At the GW (G0W0@PBE) level, Sc₂GaAlO₆ (No. 146) shows a computed minimum direct band gap of 6.965 eV.

According to r2SCAN+D3(BJ), SrPbH₄ (No. 129) has a computed minimum direct band gap of 1.009 eV.

According to WC, SnGeSe₂ (No. 31) ((010)-plane biaxial strain: -0.8%) has a computed minimum direct band gap of 0.725 eV.

According to HSE06@PBE, a 2D sheet of InGaS₂ has a computed minimum direct band gap of 3.076 eV.

According to DFT-PBE, W2MoO9 (Cmmm) (+0.75% shear strain between [001] and [010]) has a computed minimum direct band gap of 1.073 eV.

According to DFT (r2SCAN), In2SeS (Pmn21) (+1.6% biaxial strain in the (001) plane) has a computed minimum direct band gap of 1.837 eV.

According to DFT (r2SCAN), Ba₂BiTaO₆ (No. 148) has a computed minimum direct band gap of 2.938 eV. Experiment gives Ba2BiTaO6 (R-3) a band gap of 3.2 eV (film, 40 nm, optical absorption).

According to PBE0@PBE, Ta₂O₅ (No. 65) (-0.75% uniaxial strain parallel to [010]) has a computed minimum direct band gap of 5.167 eV. Experimentally, unstrained Ta2O5 (Amm2) has a band gap of 4.0 eV (powder, diffuse reflectance).